{"formula": "TiGeO4", "sg": "I-4m2, no. 119", "case": "-1.2% biaxial strain in the (001) plane", "xc": "PBEsol", "cell volume per atom [Å3/atom]": 11.0}
{"formula": "HfSnS2Se2", "sg": "Imm2, no. 44", "xc": "PBEsol", "cell volume per atom [Å3/atom]": 24.4}
{"formula": "KTlGe (potassium thallium germanide)", "sg": "P-6m2, no. 187", "xc": "MACE-MPA-0 (machine-learned potential)", "cell volume per atom [Å3/atom]": 34.9}
{"formula": "BaGeSi", "sg": "P-6m2, no. 187", "xc": "SCAN", "cell volume per atom [Å3/atom]": 26.8}
{"formula": "Mg2NiZn", "sg": "Fm-3m", "xc": "PBEsol", "cell volume per atom [Å3/atom]": 15.1}
{"formula": "HgB2C8N8", "sg": "P-3m1, no. 164", "case": "-3% biaxial strain in the (0001) plane", "xc": "rVV10", "cell volume per atom [Å3/atom]": 16.0}
{"formula": "Sc2InY2N5 (scandium indium yttrium nitride)", "sg": "I4mm, no. 107", "xc": "HSEsol", "cell volume per atom [Å3/atom]": 12.7}
{"formula": "BaSi2 (barium silicide)", "sg": "P6/mmm, no. 191", "measured": "volume = 26.87 Å³/atom (diffraction)", "xc": "BEEF-vdW", "cell volume per atom [Å3/atom]": 25.1}
{"formula": "MgTaIr2", "sg": "P4/mmm", "xc": "LDA", "cell volume per atom [Å3/atom]": 15.0}
{"formula": "Ti3In3Al2", "sg": "P-62m", "xc": "r²SCAN", "cell volume per atom [Å3/atom]": 18.5}
{"formula": "NiPtPd8Bi2", "sg": "C2/m", "case": "at 4.5 GPa", "xc": "PET-MAD-S 1.6 (machine-learned potential)", "cell volume per atom [Å3/atom]": 15.7}
{"formula": "BeCd3S4", "sg": "P-43m", "case": "-0.5% biaxial strain in the (001) plane", "xc": "PBEsol", "cell volume per atom [Å3/atom]": 21.6}
{"formula": "Zn2Sn2P3Sb", "sg": "C2, no. 5", "xc": "r2SCAN0+SOC", "cell volume per atom [Å3/atom]": 24.4}
{"formula": "ScLa intermetallic", "sg": "P-6m2, no. 187", "xc": "LDA", "cell volume per atom [Å3/atom]": 27.1}
{"formula": "Ga2TeSSe", "sg": "Cc, no. 9", "xc": "LC-ωPBE", "cell volume per atom [Å3/atom]": 28.1}
{"formula": "chalcopyrite AgTlSe2", "case": "-0.75% biaxial strain in the (100) plane", "measured": "unstrained AgTlSe2 (P-31m): volume = 28.01 Å³/atom (diffraction)", "xc": "r²SCAN", "cell volume per atom [Å3/atom]": 29.1}